Calculated properties

1. GaAuS$_{2}$ in #166: MACE-MPA-0 (machine-learned potential) volume 20.8 Å³ per atom
2. AlZn$_{2}$KO$_{4}$ in #121: DFT (PBEsol) volume 12.3 Å³ per atom
3. ScBrI$_{2}$ in #12: r²SCAN+D3(BJ) volume 35.2 Å³ per atom
4. CoAsS in Pca21: HSE06 hybrid DFT volume 14.2 Å³ per atom [experiment: volume 14.51 Å³/atom (diffraction)]
5. PbGaTi$_{4}$ in #187: DFT (PBEsol) volume 17.1 Å³ per atom
6. Cu$_{5}$MoNbTi in #123: DFT (PBEsol) volume 13.2 Å³ per atom
7. In2Ga2PAs3 in P3m1, at 6 GPa: PET-MAD-S 1.6 (machine-learned potential) volume 23.0 Å³ per atom
8. Pb4Cd2S3Se3 in C2/m, +1.5% uniaxial strain along [010]: HSE06 hybrid DFT volume 26.0 Å³ per atom
9. Al$_{4}$GaAsSb$_{4}$ in #160: HSE06 hybrid DFT volume 28.1 Å³ per atom
10. IrAl$_{2}$ in #12: DFT (PBEsol) volume 14.4 Å³ per atom
11. La$_{2}$Na$_{2}$SeS$_{3}$ in #8: PBEsol+D3(BJ) volume 24.2 Å³ per atom
12. Cu$_{2}$SiS$_{3}$ in #44, -1.5% biaxial strain parallel to (010): HSE06 hybrid DFT volume 17.5 Å³ per atom
13. Ga$_{5}$As$_{2}$Sb$_{3}$ in #160: HSE06 hybrid DFT volume 26.5 Å³ per atom
14. Zn$_{2}$Cd$_{2}$MgO$_{5}$ in #160, +1% biaxial strain parallel to (10-10): SevenNet-0+D3(BJ) (machine-learned potential) volume 13.9 Å³ per atom
15. Zn$_{3}$Hf in #194: DFT (PBEsol) volume 15.4 Å³ per atom
16. AlIrMnTa in #216, +1.5% strain applied along the [111] axis: r2SCAN meta-GGA volume 14.1 Å³ per atom
17. GaAlTe$_{3}$ in #9: HSE06 hybrid DFT volume 32.5 Å³ per atom
18. SnAu$_{3}$Ag$_{2}$ in #1: MACE-MPA-0 (machine-learned potential) volume 19.0 Å³ per atom
19. Ga$_{2}$TiMg$_{5}$ in #21: MACE-MPA-0 (machine-learned potential) volume 19.6 Å³ per atom
20. PbSn$_{2}$Ca$_{3}$Te$_{6}$ in #12, +0.5% biaxial strain parallel to (001): r2SCAN meta-GGA volume 33.2 Å³ per atom
21. Hf$_{4}$Ti in #166: r2SCAN meta-GGA (remark: doubtful) volume 21.6 Å³ per atom
22. MgCaLi$_{2}$Br$_{6}$ in #146: DFT (PBEsol) volume 25.3 Å³ per atom
23. AlNiZr in #194: DFT (PBEsol) volume 15.5 Å³ per atom
24. NbPt2Cu in Pmmm: HISS+SOC volume 14.7 Å³ per atom
25. SnTiS$_{2}$Se$_{2}$ in #164: HSE06+D3(BJ) volume 21.4 Å³ per atom
26. Nb$_{2}$H in #12: DFT (PBEsol) volume 12.5 Å³ per atom
27. Cd$_{2}$Pb$_{4}$Se$_{5}$Te in #164, +0.75% biaxial strain parallel to (0001): r²SCAN+SOC volume 28.2 Å³ per atom
28. Ni2AuGa in P4/mmm: OFR2 volume 12.8 Å³ per atom
29. Ti5SnIn2O2 in I4/mmm: r²SCAN+D3(BJ) volume 15.8 Å³ per atom
30. Ag2Al in Cmmm: r2SCAN meta-GGA volume 16.5 Å³ per atom
31. Zr$_{2}$FeLiO$_{6}$ in #146: MACE-MPA-0 (machine-learned potential) volume 12.0 Å³ per atom
32. GaMoTi$_{2}$ in #123: rev-vdW-DF2 volume 15.6 Å³ per atom